First-principles data

wurtzite GaN in P63mc, -1.5% uniaxial strain along [0001]
functional: GW (G₀W₀@PBE)
computed lowest direct band-gap energy E_dir: 3.164 eV
experiment: unstrained GaN (P63mc): band gap = 3.34 eV

monoclinic Sb3ScSeTe5 in Pm, #6
functional: hybrid DFT (HSE06)
computed lowest direct band-gap energy E_dir: 0.792 eV

1T-tin diselenide
functional: HSE06@PBE
computed lowest direct band-gap energy E_dir: 1.460 eV
experiment: smallest direct gap = 1.62 eV (CdI2 type, single crystal, 300 K, forbidden direct transitions, optical absorption edge)

hexagonal cadmium sulfide (CdS) in P63mc, #186, at a pressure of 12 GPa
functional: vdW-DF2
computed lowest direct band-gap energy E_dir: 1.694 eV
experiment: CdS (zincblende, F-43m) at ambient pressure: band gap = 2.53 eV

orthorhombic CaHf2O6Sr in Amm2, #38
functional: PBE0@PBE
computed lowest direct band-gap energy E_dir: 6.798 eV

cubic rubidium sulfide, at a pressure of 1.5 GPa
functional: HSE06@PBE
computed lowest direct band-gap energy E_dir: 3.496 eV

Cs2KInI6 in Fm-3m, +2.4% biaxial strain in the (001) plane, other dimensions held
functional: HSE06@PBE
computed lowest direct band-gap energy E_dir: 2.097 eV

cubic tungsten hexachloride (WCl6) in Im-3m, #229, +1% biaxial strain parallel to (001)
functional: hybrid DFT (HSE06)
computed lowest direct band-gap energy E_dir: 2.779 eV

tetragonal calcium titanate perovskite, +1.2% biaxial strain parallel to (001)
functional: DFT (r2SCAN)
computed lowest direct band-gap energy E_dir: 2.663 eV
experiment: unstrained CaTiO3 (orthorhombic perovskite, Pnma): smallest direct gap = 3.5 eV (Gamma-Gamma, approximate)

tetragonal Ca2SeTe in P4/nmm, #129
functional: hybrid DFT (HSE06)
computed lowest direct band-gap energy E_dir: 2.272 eV

SnPtS3Se in P3m1, +0.8% biaxial strain in the (0001) plane
functional: GLLB-SC
computed lowest direct band-gap energy E_dir: 1.607 eV

trigonal AsGa6N5 in P31m, #157, +1.2% biaxial strain parallel to (0001)
functional: HSE06@PBE
computed lowest direct band-gap energy E_dir: 1.965 eV